HSEsol predicts that a two-dimensional (2D) nanosheet of CdCl2-type Br2Cd (2L) has a computed VBM–CBM gap of 4.21 eV. Experimentally, bulk Br2Cd (R-3m) has a band gap of 4.5 eV.

HSEsol predicts that the (11-20) surface of SnSi3 (R3m) (6.1 Å film, hydrogen-capped) has a computed VBM–CBM gap of 2.04 eV.

GGA-PBEsol gives Te8TiW (P422, no. 89) a computed VBM–CBM gap of 0.00 eV.

GGA-PBE gives RbBiO2 (C2/c) a computed VBM–CBM gap of 2.16 eV.

HSE03 gives β-quartz GeO2 (P6222, no. 180) a computed VBM–CBM gap of 4.95 eV. As measured, GeO2 (amorphous) has an optical gap of 5.6 eV (absorption edge, fused glass).

PBE+D3(BJ) gives a (10-10) slab of GaN (5.6 Å thick) a computed VBM–CBM gap of 1.79 eV. As measured, bulk GaN (wurtzite, P63mc) has a band gap of 3.3 eV.

vdW-DF-C09 predicts that a (11-20) slab of AlN2W (P3m1, no. 156) (7.5 Å thick) has a computed VBM–CBM gap of 0.00 eV.

r2SCAN+rVV10 predicts that α-O5V2 (Pmmn, no. 59) has a computed VBM–CBM gap of 2.05 eV. Experiment gives it an optical gap of 2.47 eV (orthorhombic alpha-O5V2, powder, UV-Vis absorption).

r²SCAN predicts that the (10-10) surface of wurtzite SiGe (P63mc) (13.5 Å film, hydrogen-capped) has a computed VBM–CBM gap of 0.93 eV. Experiment gives Si0.5Ge0.5 (alloy, amorphous) an optical gap of 1.43 eV (film, hydrogenated a-Si,Ge:H, about 50 at.% Ge, magnetron sputtered, Tauc plot).

GGA-PBE predicts that the (010) surface of TaNb2N3 (Amm2) (7.4 Å film) has a computed VBM–CBM gap of 0.00 eV.

revPBE gives a (11-20) slab of O3ZnZr (R3c, no. 161) (7.9 Å thick) a computed VBM–CBM gap of 3.51 eV.

PBE0@PBE predicts that a (0 1 0) slab of HgP4 (P21/c, no. 14) (15.6 Å thick) has a computed VBM–CBM gap of 1.75 eV.